LDA predicts that lithium zinc arsenide [F-43m] (on the lattice of LiZnP) has a calculated lowest direct band-gap energy E_dir of 1.313 eV. Measurements on unstrained LiZnAs (F-43m) find a band gap of 1.51 eV. HSE06 predicts that SnMgPb3S5 [R3m] has a calculated lowest direct band-gap energy E_dir of 0.770 eV. r²SCAN gives Sn3GeS4 [Pm] (on the lattice of Sn3GeSe4) a calculated lowest direct band-gap energy E_dir of 1.625 eV. Experimentally, Ge0.25Sn0.75S (Pnma) has a smallest direct gap of 1.31 eV (nanostructure, diffuse reflectance). HSE06@PBE predicts that magnesite (magnesium carbonate) (-0.75% biaxial strain in the (0001) plane) has a calculated lowest direct band-gap energy E_dir of 7.650 eV. LDA predicts that rubidium tellurate [I4/mmm] has a calculated lowest direct band-gap energy E_dir of 1.974 eV. HSE06 predicts that ZnSnPb2Se4 [Pm] has a calculated lowest direct band-gap energy E_dir of 2.052 eV. r2SCAN+D3(BJ)-ATM predicts that ZnGaScO4 [R3m] (+0.75% biaxial strain in the (0001) plane) has a calculated lowest direct band-gap energy E_dir of 2.963 eV. LDA gives Mo3Se2Te4 [P3m1] a calculated lowest direct band-gap energy E_dir of 0.548 eV. rSCAN gives Sn2NaCsCl6 [R3] a calculated lowest direct band-gap energy E_dir of 3.507 eV. AM05 gives Mg2V2O7 [C2/m] a calculated lowest direct band-gap energy E_dir of 2.706 eV. DD-r2SCANH predicts that Zr2HfSiC4 [P3m1] (-0.75% biaxial strain in the (11-20) plane) has a calculated lowest direct band-gap energy E_dir of 1.603 eV. r2SCAN+D4 gives SrCu2O2 [I41/amd] (+1.6% uniaxial strain along [110], other dimensions held) a calculated lowest direct band-gap energy E_dir of 2.076 eV. When unstrained SrCu2O2 (tetragonal, I41/amd) is measured, the band gap is 3.3 eV (direct).